ZrMoP [P6̄2m] was studied in rMS-RPBEl, where its computed band gap E_g equals 0.00 eV.
IrPdCuGa [F4̄3m] (at 10 GPa) was studied in DFT-LDA, where its computed band gap E_g equals 0.00 eV.
Within HSE06 hybrid DFT, Ga₃PAs₂ [I4̄m2] is found to have a computed band gap E_g of 1.73 eV.
In experiments on Ba2BiTaO6 (R-3), the band gap is 3.2 eV (film, 40 nm, optical absorption). Ba₂BiTaO₆ [R3̄] was studied in DSH, where its computed band gap E_g equals 4.33 eV.
BaSrZn [P4/mmm] (on the lattice of BaCaZn) was studied in r2SCAN meta-GGA, where its computed band gap E_g equals 0.00 eV.
Within HSE06 hybrid DFT, TaNi₂ [Cmmm] is found to have a computed band gap E_g of 0.00 eV.
Within MS-PBEl, Zr₂Ti₃Ir [R3̄m] is found to have a computed band gap E_g of 0.00 eV.
Within rev-vdW-DF2, Ta2InAl [I-4m2] (on the lattice of Zr2InAl) is found to have a computed band gap E_g of 0.00 eV.
Within DFT (PBEsol), Ta₃VO₁₀ [P1] is found to have a computed band gap E_g of 2.04 eV.
Experimentally, TaO2 (P42/mnm) has a band gap of 0.3 eV (film, spectroscopic ellipsometry). tantalum dioxide [P3̄m1] was studied in rev-vdW-DF2, where its computed band gap E_g equals 0.00 eV.
ordered AlOI₀.₇₅Br₀.₂₅ [Cm] (cell parameters taken from Sc₄O₄I₃Br) was studied in r2SCAN+D3(BJ), where its computed band gap E_g equals 2.21 eV.
Within HSE06 hybrid DFT, ordered Mg₀.₇₅Zn₀.₂₅O [Pmmm] (-1.2% equibiaxial strain in (001)) is found to have a computed band gap E_g of 4.96 eV.